Simulation summary

* CrB-type YSi (space group Cmcm): DFT-LDA electronic DOS in a window of about ±0.2 eV centered on the Fermi energy 0.547 states/eV per atom, average electron speed at the Fermi level 4.241 10⁵ m/s
* GeC (germanium carbide) (space group Pnnm, orthorhombic): HSE06@PBE calculated minimum vertical band gap 1.845 eV
* rutile manganese dioxide: LDA+U calculated minimum vertical band gap 0.217 eV [measured: band gap 0.26 eV (β)]
* BiCoS₃ (space group P4mm, tetragonal), +2% uniaxial strain along [001], other dimensions held: r2SCAN meta-GGA electronic DOS in a window of about ±0.2 eV centered on the Fermi energy 0.741 states/eV per atom
* Pd₄Au₃Ag₂Cd₃ (space group P3̄m1, trigonal): r2SCAN meta-GGA calculated bandgap 0.00 eV
* Sn3As4 (space group I-43d), at 20 GPa: DFT (PBEsol) average volume per atom 18.4 Å³ per atom
* V₃S₄Se₂ (space group P3̄m1, trigonal): PBE+D2 (remark: doubtful) total magnetic moment per atom 0.01 μB/atom
* Mn₂CoB₂O₆ (space group Pnnm, orthorhombic): PBE+U average volume per atom 10.5 Å³ per atom
* HfTe₂ (hafnium ditelluride) (space group P3̄m1, trigonal), -1.2% uniaxial strain along [0001]: rev-vdW-DF2 lowest Γ-point phonon frequency excluding acoustic modes (imaginary reported as negative) 91.49 1/cm
* Ca₂Sc₂O₅ (space group Ima2, orthorhombic): SevenNet-0 (machine-learned potential) heat of formation -3.26 eV per atom
* ordered Sn₀.₂₅Ge₀.₅Si₀.₂₅ (space group Cm, monoclinic), Cm order with 50% unlike pairs: DFT-LDA ΔE relative to the Cm ordered structure (62% unlike pairs) 9.015 meV per atom
* cubic strontium titanate, at 2 GPa: PET-MAD-S 1.6+D3(BJ) (machine-learned potential) average volume per atom 11.7 Å³ per atom [measured: SrTiO3 (Pm-3m) at ambient pressure: volume 11.85 Å³/atom (diffraction)]
* KLiNb₂S₆ (space group R32, rhombohedral): DFT (PBEsol) average volume per atom 20.5 Å³ per atom
* In₂AlAsSb₂ (space group P3m1, trigonal): DFT (PBEsol) cell parameter a 4.427 angstrom, unit-cell edge length c 10.82 angstrom, crystallographic density D_x 5.202 g/cm^3, mean nearest-neighbour (NN) spacing 2.638 angstrom
* Cd3SnSe3Te (space group P3m1): DFT (PBEsol) average volume per atom 31.3 Å³ per atom
* Ti₂SnO₆ (space group C222, orthorhombic): DFT (PBE) cell parameter a 5.780 angstrom, lattice parameter b 10.31 angstrom, unit-cell edge length c 6.438 angstrom, crystallographic density D_x 2.687 g/cm^3, mean nearest-neighbour (NN) spacing 1.829 angstrom